GGA-PBE gives rocksalt SnTe (Fm$\bar{3}$m) an atomic volume of 32.7 Å^3/atom. As measured, it has a volume of 31.45 Å³/atom (diffraction).
CHGNet 0.3.0 (machine-learned potential) gives orthorhombic Mo$_{2}$C (at 2.5 GPa) an atomic volume of 12.5 Å^3/atom.
MACE-MPA-0 (machine-learned potential) predicts that 19H-SiC has an atomic volume of 10.6 Å^3/atom. In experiments on SiC (P3m1), the volume is 10.34 Å³/atom (diffraction).
PET-OMat-S (machine-learned potential) predicts that CuAu-ordered GaAlN2 (P-4m2) (-3% uniaxial strain along [001]) has an atomic volume of 11.1 Å^3/atom.
r²SCAN gives SnPbZr$_{2}$O$_{6}$ (Pmm2) an atomic volume of 14.5 Å^3/atom.
GGA-PBEsol gives ordered Zr$_{0.75}$Ti$_{0.25}$N (R$\bar{3}$m) (-1% biaxial strain in the (0001) plane) an atomic volume of 11.1 Å^3/atom.
GGA-PBE predicts that hcp Rh (P6$_{3}$/mmc) (+0.8% uniaxial strain along [11-20]) has an atomic volume of 14.1 Å^3/atom. When unstrained Rh (Fm-3m) is measured, the volume is 13.75 Å³/atom (diffraction).
r²SCAN gives TaNbO$_{5}$ (Cm) an atomic volume of 17.3 Å^3/atom.